Simulation summary

formula & space group & system & theory & remark & result & measured \\
\hline
(0001)-oriented Y2Pt6Si surface & R-3m, rhombohedral & 11.5 Å slab & HSE06 hybrid DFT & doubtful: it includes the strain energy of another functional's geometry & surface formation energy 1.0 J/m² & - \\
(100)-oriented Ru2O5 surface & C2/m, monoclinic & 7.7 Å slab & BEEF-vdW & - & surface formation energy 0.7 J/m² & - \\
Cu8SnGe & P422, tetragonal & - & rMS-RPBEl & - & electronic DOS in a window of about ±0.4 eV centered on the Fermi energy 0.302 states/eV per atom & - \\
langasite-type Ba3Ga3Si2NbO14 & - & - & r2SCAN meta-GGA & - & cell parameter a 8.537 angstrom; cell length c 5.200 angstrom & a = 8.511, c = 5.194 Å (single crystal, 296 K, single-crystal X-ray diffraction) \\
BaSrGe & F-43m, cubic & - & HSE06 hybrid DFT & - & calculated electronic band gap 0.6 eV & - \\
BaSbAs & P3m1, trigonal & - & rVV10 & - & electronic DOS in a window of about ±0.4 eV centered on the Fermi energy 0.315 states/eV per atom & - \\
AuAsO3 & C2/m & (100) surface, 7.3 Å film & HISS+SOC & - & ionization energy 6.6 eV & - \\
PbAl2ZrO6 & R3, rhombohedral & neutral zirconium-on-aluminum antisite defect (site 1 of 2), supercell size: 70 atoms & HSE06 hybrid DFT & - & calculated largest energy gap near the Fermi level 2.806 eV; calculated energy gap between occupied and unoccupied states 1.443 eV; net magnetic moment of the simulation cell (spin only) 1 μB; maximum spin magnetic moment on a single atom 0.181 μB & - \\
RhCu3 & I4/mmm, tetragonal & copper-site lithium (site 1 of 2), substitution level 1/24 & DFT (PBEsol) & - & electronic DOS in a window of about ±0.4 eV centered on the Fermi energy 0.867 states/eV per atom & - \\
ZnCu2Al2Te6 & P1, triclinic & - & GAM & - & electronic DOS in a window of about ±0.4 eV centered on the Fermi energy 0.467 states/eV per atom & - \\
NiAs-type aluminum phosphide & - & neutral phosphorus self-interstitial, supercell size: 48 atoms & v2-sregTM & - & electronic DOS in a window of about ±0.4 eV centered on the Fermi energy 0.126 states/eV per atom & - \\
(10-10)-oriented ScMoO2 surface & R-3m, rhombohedral & 4.4 Å slab & HSE06 hybrid DFT & - & work function Φ 4.0 eV & - \\
Y4Ni2InSn4 & P-1, triclinic & - & AM05 & - & electronic DOS in a window of about ±0.4 eV centered on the Fermi energy 0.509 states/eV per atom & - \\
InGaAl2BSb5 & Cm, monoclinic & - & PET-MAD-S 1.6 (machine-learned potential) & - & volume per atom 28 Å³ per atom & - \\
MnBiO4 & Cmmm & (010) surface, 13.5 Å film & r2SCAN+rVV10 & - & total magnetic moment per atom 0.5 Bohr magnetons per atom & - \\
NbW3S6Te2 & P3m1, trigonal & sulfur-site chlorine (site 2 of 6), substitution level 1/18 & r2SCAN+D3(BJ) & - & electronic DOS in a window of about ±0.4 eV centered on the Fermi energy 0.226 states/eV per atom & - \\
Y4SbAsSe2 & P2/m, monoclinic & arsenic-site gallium, substitution level 1/4 & r2SCAN meta-GGA & doubtful & substitutional energy 2.1 eV & - \\
Ti5Sn3 & P63/mcm, hexagonal & titanium-site scandium (15-fold site), substitution level 1/20 & HSE06 hybrid DFT & - & electronic DOS in a window of about ±0.4 eV centered on the Fermi energy 0.499 states/eV per atom & - \\
(100)-oriented Mn4CuO8 surface & C2/m, monoclinic & 3.8 Å slab & PBEsol+DMFT & - & highest long-lived on-site d-electron moment in the paramagnetic (PM) phase 3.864 μB; largest instantaneous d-electron local moment 3.988 μB & - \\
SrPt2O6 & P-31m, trigonal & neutral platinum self-interstitial, supercell size: 27 atoms & r2SCAN meta-GGA & - & electronic DOS in a window of about ±0.4 eV centered on the Fermi energy 0.424 states/eV per atom & - \\
HfZrTiSe6 & Cm & - & DFT-LDA & - & electronic DOS in a window of about ±0.4 eV centered on the Fermi energy 0.246 states/eV per atom & - \\
HfPt2Si2 & I4/mmm, tetragonal & - & DFT (PBEsol) & - & electronic DOS in a window of about ±0.2 eV centered on the Fermi energy 0.601 states/eV per atom & - \\
berndtite (tin disulfide) & P-3m1, trigonal & 2D form, 1-layer-thick film & HSE06@PBE & - & calculated minimum vertical band gap 2.718 eV & bulk SnS2 (CdI2 type (C6), P-3m1): smallest direct gap 2.88 eV (direct transition, optical absorption) \\
(100)-oriented LaAgO surface & P4/nmm, tetragonal & 8.0 Å slab & HISS+SOC & doubtful: the gap is so narrow that the bands may be crossed or inverted & calculated electronic band gap 0.1 eV & - \\
La8Ge5As & I-4 & neutral Ge vacancy (site 1 of 2), 28-atom cell, from the pure elements & HSE06 hybrid DFT & doubtful: it includes the strain energy of another functional's geometry & formation energy E_f 2.9 eV & - \\
KPbF2Br & Cmcm & (100) surface, 8.9 Å film & r2SCAN meta-GGA & - & conduction band minimum below the vacuum level 2.0 eV & - \\
(100)-oriented NbFe4B2 surface & Cmmm, orthorhombic & 5.0 Å slab & DFT (PBEsol) & - & electronic DOS in a window of about ±0.2 eV centered on the Fermi energy 0.967 states/eV per atom; near-EF spin polarization -15.12 %; maximum spin magnetic moment on a single atom 2.211 μB & - \\
(110)-oriented ZrRuRhGa surface & F-43m, cubic & 11.0 Å slab & r2SCAN+SOC & - & work function Φ 4.2 eV & - \\
Y3NiGa3Si2 & P-62m, hexagonal & - & PET-OMat-S (machine-learned potential) & - & volume per atom 19 Å³ per atom & - \\
IrPTe & Pbca & N substituting for P, 1 in 8 & PET-MAD-S 1.6+D3(BJ) (machine-learned potential) & - & substitutional energy 3.6 eV & - \\
Ta4WMo & - & film with its surfaces parallel to the (110) planes, around 9 angstroms thick, outermost tungsten swapped out for iron & DFT (PBEsol) & - & work function Φ 4.5 eV & - \\
AgTeI & C2/m, monoclinic & - & DFT-LDA & - & harmonic mean of the directional hole effective masses 1.468 mₑ & - \\